Formation energy: calculated and measured

2H-PbI2 (P-3m1): measured: -175.5 kJ/mol, or -0.6063 eV/atom (formation enthalpy, trigonal, 298 K); -175.48 kJ/mol, or -0.60624 eV/atom (formation enthalpy, 298 K); -41.77 kcal/mol, or -0.6038 eV/atom (formation enthalpy, 298 K) | calculated: r²SCAN+rVV10 -0.732 eV/atom; r2SCAN -0.768 eV/atom; vdW-DF-cx -0.61 eV/atom; optB86b-vdW -0.63 eV/atom; vdW-DF3-opt2 -0.625 eV/atom
WO2 (P21/c): measured: -589.6 kJ/mol, or -2.037 eV/atom (formation enthalpy, 298 K, Kubaschewski thermochemical tables); -570 kJ/mol, or -1.97 eV/atom (formation enthalpy, 298 K); -590.1 kJ/mol, or -2.039 eV/atom (formation enthalpy) | calculated: vdW-DF-C09 -1.926 eV/atom; r2SCAN -1.794 eV/atom; PBE -1.596 eV/atom; r²SCAN+U -1.836 eV/atom; PBEsol -1.724 eV/atom
Nb3Cl8 (P-3m1): measured: -1610 kJ/mol, or -1.52 eV/atom (formation enthalpy, Nb3Cl8 type) | calculated: PBE+D3(BJ) -1.397 eV/atom; r²SCAN+rVV10 -1.655 eV/atom
alpha-KNO3 (Pnma): measured: -494.63 kJ/mol, or -1.0253 eV/atom (formation enthalpy, α, orthorhombic, G0_2, 298 K); -495 kJ/mol, or -1.03 eV/atom (formation enthalpy, orthorhombic); -494.5 kJ/mol, or -1.025 eV/atom (formation enthalpy, 298.15 K, National Bureau of Standards evaluation of thermochemical measurements) | calculated: HSE06 -0.983 eV/atom; LDA -1.337 eV/atom; PBE0 -0.985 eV/atom; PBE -1.009 eV/atom; r2SCAN -1.059 eV/atom
zinc-blende GaAs (F-43m): measured: -71 kJ/mol, or -0.368 eV/atom (formation enthalpy, 298 K); -87.8 kJ/mol, or -0.455 eV per atom (formation enthalpy, at 298 K, by tin solution calorimetry) | calculated: r2SCAN -0.454 eV/atom; PBE0 -0.463 eV/atom; LDA -0.323 eV/atom; vdW-DF-C09 -0.32 eV/atom; PBE -0.349 eV/atom
schoenite (K2Mg(SO4)2·6H2O): measured: -4538 kJ/mol for K2Mg(SO4)2(H2O)6, or -1.517 eV/atom (formation enthalpy, monoclinic) | calculated: r2SCAN -1.495 eV/atom
LaCoO3 (R-3c): measured: -1232 kJ/mol, or -2.554 eV/atom (formation enthalpy, powder, 298.15 K, acid solution calorimetry) | calculated: r2SCAN -2.544 eV/atom; PBE -2.36 eV/atom; HSE06 -2.472 eV/atom; r²SCAN+rVV10 -2.626 eV/atom; LDA -2.672 eV/atom
CsCl-type TlBr (Pm-3m): measured: -172 kJ/mol, or -0.891 eV/atom (formation enthalpy, 298 K); -41.2 kcal/mol, or -0.893 eV/atom (formation enthalpy, 298 K) | calculated: PBE -0.837 eV/atom; PBE0 -0.924 eV/atom; LDA -0.965 eV/atom; r2SCAN -0.971 eV/atom; PBEsol -0.985 eV/atom